Computed values

| Crystal | Symmetry | expt. | Method | Remark | E_f [eV/atom] |
|---|---|---|---|---|---|
| MgTi2O5 (magnesium dititanate) | No. 59 | MgTi2O5 (Cmcm): formation enthalpy = -2509 kJ/mol (298 K, NIST-JANAF thermochemical tables) | BLYP | - | -3.13 |
| AlCuIrRu | No. 99 | - | SevenNet-l3i5 (machine-learned potential) | - | -0.18 |
| C2CrMoSe2 | No. 10 | - | SevenNet-0 (machine-learned potential) | - | 0.65 |
| PtSe4Sn | No. 156 | - | PBE+D3(BJ) | - | -0.35 |
| AlGa2NP2 | No. 44 | - | PET-OMat-S (machine-learned potential) | - | -0.45 |
| Sr2ZrNbO6 | P4/mmm | - | DFT-LDA | doubtful: it includes the strain energy of another functional's geometry | -3.40 |
| MnTiZr | No. 74 | - | DFT (PBE) | - | -0.15 |
| Ag5Hg | No. 156 | - | PET-OMAD-S (machine-learned potential) | - | 0.02 |